HSE06 hybrid DFT run on Ba2GaO6Ta in Cmcm, #63 finished: calculated smallest direct gap = 4.55 eV
r2SCAN meta-GGA run on RbOH·H2O in Cmc2_1, #36 finished: enthalpy of formation = -1.3 eV atom⁻¹; vs experiment: RbOH(H2O) (phase not stated): formation enthalpy = -177.8 kcal/mol, or -1.285 eV/atom (298 K)
HSE06 hybrid DFT run on B2LiNbO6 in R-3, #148 finished: calculated smallest direct gap = 5.06 eV, ρ_calc = 3.63 g/cc, decomposition energy ΔE_d (compound minus competing phases) = 80 meV/atom
PBE0 run on BiF6Rb in P4_2/mcm, #132 finished: calculated smallest direct gap = 6.48 eV, calculated electronic band gap E_g with SOC included = 6.52 eV, ρ_calc = 4.19 g/cc, decomposition energy ΔE_d (compound minus competing phases) = -95 meV/atom
r2SCAN meta-GGA run on CuSbS2 in C2/c, no spin finished: bulk elastic modulus = 31 GPa; vs experiment: CuSbS2 (Pnma): bulk modulus = 49 GPa (single crystal, synchrotron single-crystal XRD in neon)
r2SCAN meta-GGA run on NbRu2Zr in Fm-3m, #225 finished: maximum magnetic moment on an individual atom = 0.18 Bohr magnetons, magnetization = 0.05 T, abs(P(E_F)) = 41 %, energy advantage of parallel spin alignment over the best alternative arrangement = 1 meV per magnetic atom
r2SCAN+U run on CsFeO2 in I-4, #82 finished: atomic volume = 19 Å^3/atom
optB86b-vdW run on GeAs in P63/mmc finished: enthalpy of formation = 0.0 eV atom⁻¹
r2SCAN+rVV10 run on α-O3Rh2 finished: ρ_calc = 8.04 g/cc, decomposition energy ΔE_d (compound minus competing phases) = 15 meV/atom, cohesive energy per atom = 4.97 eV atom⁻¹; vs experiment: density = 8.2 g/cm³ (hexagonal, 298 K)
r2SCANh run on TlI in Cmcm finished: enthalpy of formation = -0.8 eV atom⁻¹; vs experiment: formation enthalpy = -30 kcal/mol
a test of r2SCAN+U's magnetic order (no splitting calculated) run on ZnFe3O2(PO4)2 in P21/c finished: average altermagnetic spin splitting (HSE06) = 0.000 eV
HSE06 hybrid DFT run on CaLu4N4O in I4/mmm, #139 finished: bulk modulus K at the HSE06 level = 166 GPa, modulus of rigidity from HSE06 = 133 GPa, elastic modulus E at the HSE06 level = 316 GPa
r2SCAN+rVV10 run on Re3SbTe3 in P-1 finished: atomic volume = 25 Å^3/atom
G0W0 from r2SCAN run on anhydrite (CaO4S) in Cmcm, #63 finished: calculated direct–fundamental quasiparticle gap difference (G₀W₀, electron–hole interaction neglected) = 0.52 eV
r2SCAN+rVV10 run on BNaSi in P6_3/mmc, #194 finished: atomic volume = 16 Å^3/atom
r2SCAN+rVV10 run on In(OH)2F·H2O in P2_1, #4 finished: ρ_calc = 4.10 g/cc, decomposition energy ΔE_d (compound minus competing phases) = -4 meV/atom, cohesive energy per atom = 3.90 eV atom⁻¹